KCrMoF7 [Cm] was studied in r2SCAN+U, where its heat of formation equals -2.90 eV/atom.

Within r2SCAN+U, CsV2F6 [P63/mmc] is found to have a ρ of 3.86 g/cc.

Within HSE, KAgPdF6 [F-43m] is found to have a theoretical VBM–CBM gap of 3.77 eV.

Within GGA-PBE, MgB2C2 [P-3m1] is found to have a ρ of 3.11 g/cc, a decomposition energy (negative if stable) of 193 meV/atom and a cohesive energy of 5.90 eV/atom.

Within r²SCAN, Hf8Fe11Co4Zn [Pmm2] is found to have a volume of 14.4 Å³/atom.

Within r2SCAN+rVV10, BiAuBr6 [C2/c] is found to have a volume of 31.0 Å³/atom. Measurements on BiAuBr6 (P-1) find a volume of 31.30 Å³/atom (diffraction).

antifluorite K2SnCl6 was studied in HSE, where its theoretical smallest direct gap equals 3.72 eV.

TiRuP [P-62m] was studied in r²SCAN, where its total magnetic moment per atom equals 0.00 Bohr magnetons per atom.

cubic Hf3N4 [I-43d] was studied in GGA-PBE, where its modulus of elasticity in shear equals 116 GPa and its elastic modulus (E) equals 292 GPa.

BiMnF6 [P42/m] was studied in r2SCAN+U+rVV10, where its heat of formation equals -2.66 eV/atom.

Ta3Ir3Ge2C [P63/mcm] was studied in r²SCAN, where its heat of formation equals -0.36 eV/atom.

Within r²SCAN, NiAuSnBi [P21/m] is found to have a modulus of elasticity in shear of 32 GPa and an elastic modulus (E) of 87 GPa.

(C2H8N)2(Br2)Br2 [C2/m] was studied in r2SCAN+D4, where its ρ equals 2.19 g/cc and its decomposition energy (negative if stable) equals 80 meV/atom.

Within r2SCAN0, BeCl2 [I213] is found to have a theoretical VBM–CBM gap of 9.25 eV.

Within r2SCAN+rVV10, CsCa2InBr6 [R3] is found to have a theoretical VBM–CBM gap of 3.87 eV.

Mn3Ti3O8 [Imm2] was studied in r2SCAN+U, where its ρ equals 4.44 g/cc.